{"formula": "thallium tetrafluoroaluminate", "sg": "P4/mmm", "case": "substitutional O impurity at the F site (1-fold site), 3.12% O", "xc": "DFT-PBEsol", "cell parameter a [angstrom]": 3.645, "unit-cell parameter c [angstrom]": 6.320, "mean dopant–nearest-neighbour distance [angstrom]": 1.868, "per-atom volume change ΔV/V_0 [%]": -0.424}
{"formula": "ordered W0.5Mo0.5SeTe", "sg": "P-6m2", "case": "substitutional I impurity at the Se site, 1 in 8", "xc": "rev-vdW-DF2", "cell parameter a [angstrom]": 3.432, "unit-cell parameter c [angstrom]": 13.69, "mean dopant–neighbour distance over the 3 closest atoms [angstrom]": 2.800, "per-atom volume change ΔV/V_0 [%]": 1.722}
{"formula": "BaH2", "sg": "Pnma", "experiment": "a = 6.782, b = 4.16, c = 7.843 Å (orthorhombic cotunnite-type, 298 K, Pnma setting, neutron powder diffraction, on the paper's own axes), density = 4.21 g/cm³ (298 K)", "xc": "DFT-PBEsol", "cell parameter a [angstrom]": 6.655, "unit-cell parameter b [angstrom]": 4.111, "unit-cell parameter c [angstrom]": 7.728, "mass density [g cm⁻³]": 4.378, "mean NN distance [angstrom]": 2.630, "shortest interatomic distance [angstrom]": 2.558}
{"formula": "laffittite (HgAgAsS3)", "experiment": "a = 6.643, c = 7.732 Å (X-ray diffraction, on the paper's own axes)", "xc": "DFT-PBEsol", "cell parameter a [angstrom]": 6.661, "unit-cell parameter b [angstrom]": 11.20, "unit-cell parameter c [angstrom]": 7.620, "β (conventional cell) [degrees]": 115.2}
{"formula": "ordered Hf0.75Zr0.25S0.75Se1.25", "sg": "P3m1", "xc": "PBE+D3(BJ)", "cell parameter a [angstrom]": 3.675, "unit-cell parameter c [angstrom]": 23.81}
{"formula": "ordered W0.5Mo0.5Te2", "sg": "P-3m1", "case": "substitutional Fe impurity at the Mo site, 1 in 6", "xc": "rev-vdW-DF2", "cell parameter a [angstrom]": 3.533, "unit-cell parameter c [angstrom]": 28.12, "mean dopant–neighbour distance over the 6 closest atoms [angstrom]": 2.621, "per-atom volume change ΔV/V_0 [%]": -0.304}
{"formula": "dipotassium hexachlorotungstate", "sg": "Fm-3m", "case": "substitutional Tl impurity at the K site, 1 in 8", "xc": "DFT-PBE", "cell parameter a [angstrom]": 10.00, "mean dopant–neighbour distance over the 12 closest atoms [angstrom]": 3.543, "per-atom volume change ΔV/V_0 [%]": 0.277}
{"formula": "Ni2Cu3Al5", "sg": "Cm", "case": "Co substituting for Ni (12-fold site), 25% Co", "xc": "DFT-PBEsol", "cell parameter a [angstrom]": 11.78, "unit-cell parameter b [angstrom]": 3.987, "unit-cell parameter c [angstrom]": 6.663, "mean dopant–neighbour distance over the 12 closest atoms [angstrom]": 2.556, "per-atom volume change ΔV/V_0 [%]": -0.158}
{"formula": "HfZr4N5", "sg": "I4/m", "xc": "DFT-PBEsol", "cell parameter a [angstrom]": 7.183, "unit-cell parameter c [angstrom]": 4.536, "mass density [g cm⁻³]": 8.703, "mean NN distance [angstrom]": 2.253, "shortest interatomic distance [angstrom]": 2.238}
{"formula": "LiC", "sg": "Immm", "case": "substitutional Mg impurity at the Li site, under -1.5% of biaxial strain in the (100) plane, 6.25% Mg", "xc": "DFT-PBE", "cell parameter a [angstrom]": 3.634, "unit-cell parameter b [angstrom]": 4.757, "unit-cell parameter c [angstrom]": 5.286, "mean dopant–neighbour distance over the 2 closest atoms [angstrom]": 2.171, "per-atom volume change ΔV/V_0 [%]": -0.937}
{"formula": "TiBrCl", "sg": "P4/nmm", "xc": "DFT-PBE", "cell parameter a [angstrom]": 4.580, "unit-cell parameter c [angstrom]": 6.457, "mass density [g cm⁻³]": 4.002, "mean NN distance [angstrom]": 2.791, "shortest interatomic distance [angstrom]": 2.767}
{"formula": "defect chalcopyrite cadmium gallium telluride", "experiment": "a = 6.093, c = 11.81 Å (defect chalcopyrite, 298 K)", "xc": "DFT-PBEsol", "cell parameter a [angstrom]": 6.104, "unit-cell parameter c [angstrom]": 11.79}
{"formula": "NbTi2CN2", "sg": "Immm", "case": "substitutional P impurity at the N site, 10% P", "xc": "DFT-PBEsol", "cell parameter a [angstrom]": 3.067, "unit-cell parameter b [angstrom]": 4.341, "unit-cell parameter c [angstrom]": 9.258, "mean dopant–neighbour distance over the 6 closest atoms [angstrom]": 2.333, "per-atom volume change ΔV/V_0 [%]": 3.685}
{"formula": "ordered Cs0.5Rb0.5BC7", "sg": "Cm", "xc": "DFT-PBEsol", "cell parameter a [angstrom]": 10.10, "unit-cell parameter b [angstrom]": 11.54, "unit-cell parameter c [angstrom]": 5.057}
{"formula": "marcasite-type ruthenium diantimonide", "case": "substitutional Cu impurity at the Ru site, under -2.4% of biaxial strain in the (001) plane, 1 in 8", "xc": "DFT-PBE", "cell parameter a [angstrom]": 5.874, "unit-cell parameter b [angstrom]": 6.581, "unit-cell parameter c [angstrom]": 3.336, "mean dopant–neighbour distance over the 6 closest atoms [angstrom]": 2.662, "per-atom volume change ΔV/V_0 [%]": 1.943}
{"formula": "ordered ZnSe0.8Te0.2", "sg": "I-4m2", "xc": "DFT-PBEsol", "cell parameter a [angstrom]": 4.057, "unit-cell parameter c [angstrom]": 28.52}